Computed values

r²SCAN+rVV10 run on CsTmCoS₃ in No. 63 (remark: 4f moments left out) finished: maximum local magnetic moment = 2.24 μB, saturation magnetisation μ_0M_s = 0.00 T, energetic preference for ferromagnetism over the lowest-lying alternative ordering = -53 meV per magnetic atom
DFT (r2SCAN) run on LaPd₄Ag (100) surface in No. 65 finished: surface energy γ = 1.27 J/m2
G0W0@r²SCAN run on Na₂B₁₄P₂O₅N₁₄H₂ in No. 2 finished: calculated smallest vertical QP gap minus fundamental QP gap (G₀W₀ without e–h interaction) = 0.09 eV
HSE06+D3 run on silver nitrate (AgNO₃) in No. 161 finished: formation energy per atom = -0.24 eV per atom [measured: AgNO3 (Pbca): formation enthalpy -124.39 kJ/mol (298.15 K)]
DFT (r2SCAN) run on GeBrF in No. 33 finished: G-modulus = 7 GPa, Young's modulus = 16 GPa
DFT (PBEsol) run on Zr₂MoN₂ in No. 139 finished: ρ = 7.92 g cm⁻³, energy relative to competing phases = 183 meV/atom, DOS at the Fermi level = 0.57 per eV per atom
DFT (r2SCAN) run on SrCaNi2H6 in Fm-3m finished: ρ = 4.55 g cm⁻³, energy relative to competing phases = 23 meV/atom, energy of cohesion = 3.19 eV per atom, DOS at the Fermi level = 0.19 per eV per atom
r²SCAN with the coupling to phonons run on Zr₄N₃H in No. 221 finished: electronic specific heat coefficient γ calculated with r2SCAN = 14.22 mJ/(mol K²)
DFT (r2SCAN) run on CdIn₇Ga₂ON₉ in No. 1 finished: G-modulus = 58 GPa, Young's modulus = 154 GPa
r²SCAN+rVV10 run on BaAu₂ (112̄2) surface in No. 191 finished: surface energy γ = 0.74 J/m2
r²SCAN+rVV10 run on BaSn₂TeSe₂ in No. 164 finished: ρ = 5.79 g cm⁻³, energy of cohesion = 3.85 eV per atom
r²SCAN+rVV10 run on MgGa₄ in No. 164 finished: magnetization M = 0.00 μ_B/atom
hybrid DFT (HSE06) run on Nb3Sb3O13 in Cm finished: formation energy per atom = -2.10 eV per atom
DFT (r2SCAN) run on Cs₂Rb₂Se in No. 166 finished: G-modulus = 3 GPa, Young's modulus = 7 GPa
DFT (r2SCAN) run on Mg₄RhCu in No. 97 finished: formation energy per atom = -0.28 eV per atom
r²SCAN+rVV10 run on InPSe2S2 in P1 finished: incompressibility = 25 GPa
Boltzmann equation in r²SCAN+U, with Al's mass set to 52 run on AlCrO2(OH)2 in Pm, temperature: 300, grain: 20, mass of: Al, mass: 52.0 finished: mean relative phonon linewidth at room temperature (BTE, r2SCAN+U, one element's mass changed) = 0.73 %, coherence fraction κC/κL at room temperature (r2SCAN+U, BTE, one element's mass changed) = 0.73 %, proportion of heat-carrying phonon scattering caused by 4-phonon interactions at room temperature (Peierls-Boltzmann equation, r2SCAN with a Hubbard U correction, one element assigned a different mass) = 2.8 %, phonon mean free path at 50% cumulative lattice thermal conductivity at room temperature (BTE, r2SCAN+U, one element's mass changed) = 55.9 nm
DFT (r2SCAN) run on Li3B3Te2O12 in Ia-3d finished: G-modulus = 97 GPa, Young's modulus = 246 GPa
r²SCAN+rVV10 run on CsRb4SnP3 in P21/c finished: atomic volume = 33.8 Å^3/atom
r²SCAN, for the best-conducting or the mean polarisation run on Sc5Se4S2 in C2/m finished: lowest plasmon energy (best-conducting or mean polarization) = 1.80 eV
HSE06, on the structure from r²SCAN+U run on Sc₃MoO₆ in No. 148 finished: high-frequency dielectric constant ε∞ = 4.36
DFT (r2SCAN) run on MnGe₂O₆ in No. 58, temperature: 300, grain: 20 finished: r2SCAN BTE 4ph share of heat-carrying phonon scattering at room temperature = 2.9 %, cutoff MFP giving half of the total lattice thermal conductivity at room temperature by the BTE with the r2SCAN meta-GGA = 80.9 nm
DFT (r2SCAN) run on TmFe₄Si₂ (110) surface in No. 58 finished: surface energy γ = 1.96 J/m2
DFT (r2SCAN) run on AlSi4C4N in Pmc21 finished: calculated band gap Eg = 2.78 eV
r²SCAN+rVV10 run on PbHfSe₃ in No. 62 finished: formation energy per atom = -1.18 eV per atom
DFT (PBEsol) run on B1 lanthanum monotelluride finished: atomic volume = 32.6 Å^3/atom [measured: volume 33.11 Å³/atom (diffraction)]
DFT (r2SCAN) run on Hf₂Zr₂CN₃ (011̄5) surface in No. 166 finished: surface energy γ = 2.02 J/m2
DFT (r2SCAN) run on TiIr2Zn in Fm-3m, (100) surface finished: surface energy γ = 2.85 J/m2
DFT (r2SCAN) run on α-cristobalite SiO2 in P41212, (101) surface finished: surface energy γ = 0.94 J/m2 [measured: SiO2 (phase not stated): mean surface energy 0.307 J/m² (silica)]
r²SCAN+D4, from the optical spectrum run on Hg₉Sc₂Ge₄F₂₄ in No. 147 finished: free-carrier plasma energy = 4.71 eV
hybrid DFT (HSE06) run on CaNb₂O₄ in No. 57 finished: calculated smallest valence-to-conduction band separation at the same k-point = 2.36 eV, calculated energy gap including spin-orbit interaction = 2.16 eV
r²SCAN+rVV10 run on In₄SnBi₄ in No. 87 finished: magnetization M = 0.00 μ_B/atom